First-principles data

MnCo4Te6 (R-3), -1% isotropic strain within the (0001) plane; r²SCAN (remark: not the ground state; doubtful); strain energy: 0.755 meV per atom; direction-averaged in-plane stress σip (positive for tension): -0.795 GPa
Ir4Cu3Al (I4/mmm); OFR2; ΔHf: -0.04 eV/atom
C6H12AgN2O8 (P-1), +2.4% biaxial strain in the (001) plane; r2SCAN+D3(BJ)-ATM; electronic DOS in a window of about ±0.4 eV centered on the Fermi energy: 0.097 states/eV per atom
ordered PbSe0.5Te0.5 (Imma); MACE-MPA-0 (machine-learned potential); atomic volume: 32.9 Å3/atom
wolframite-type magnesium tungstate (P2/c), -1% uniaxial strain parallel to [010]; PBEsol; average electron effective mass: 2.39 m0
Sr6AgIn (I4/mmm), -1.5% uniaxial strain parallel to [110]; r²SCAN; a-axis lattice constant: 5.770 Å; length of lattice vector c: 20.86 Å; density: 3.579 g/cm3; average nearest-neighbor distance: 3.595 Å; minimum first-shell coordination distance d_min of Ag: 3.446 Å; longest Ag bond length in the first coordination shell: 3.446 Å
ordered Hg0.4Zn0.6S0.8Te0.2 (R3m); PET-OMAD-S (machine-learned potential) (remark: without LO-TO splitting); highest-frequency Γ mode without LO–TO splitting: 329 cm⁻¹
Fe4SnC2Se (P-6m2); PBEsol; electronic DOS in a window of about ±0.2 eV centered on the Fermi energy: 0.778 states/eV per atom; spin polarization near the Fermi level: -24.99 %; maximum spin magnetic moment on a single atom: 1.170 μB
Sr3Cd2P4 (C2/m); r²SCAN; shear modulus (VRH average): 33.19 GPa; aggregate Young's modulus Y (VRH): 82.71 GPa; Poisson's ratio from the Hill-averaged bulk and shear moduli: 0.246; isotropic aggregate VP: 4.662 km/s; vt (polycrystal): 2.706 km/s; θD^el: 306.2 K
Ag2Zn3Al3 (R32); LDA; computed E_gap: 0.00 eV
Li2HgGeS2Se2 (Fmm2), under biaxial strain of +2% in the (001) plane, other dimensions fixed; PBEsol; strain energy: 5.209 meV per atom; direction-averaged in-plane stress σip (positive for tension): 1.778 GPa
C16H6S6 (C2/c), at a pressure of 1 GPa; PET-MAD-S 1.6+D3(BJ) (machine-learned potential); atomic volume: 11.8 Å3/atom; vs experiment: C16H6S6 (C2/c) at ambient pressure: volume = 12.73 Å³/atom (160 K, diffraction)
MnIrNiAl (Pmmm); HISS (remark: doubtful: it relaxed to a cell whose proportions differ from the given one's by over 8%); net magnetic moment μ: 1.26 Bohr magnetons per atom
As2S2Se (R3m); vdW-DF; computed E_gap: 0.73 eV; vs experiment: As2S2Se (amorphous): optical gap = 1.79 eV (298 K, photon energy where absorption coefficient is about 8 cm-1, optical transmission)
Ca3Ag2Al (P4/mmm); HSE06; lowest q = 0 optical phonon frequency ν_opt (minus sign if imaginary): 59.02 cm⁻¹
Ag3CuY4Te8 (P-4), cell parameters taken from Ag3CuIn4Te8; WC; harmonic mean of the directional hole effective masses: 1.590 m0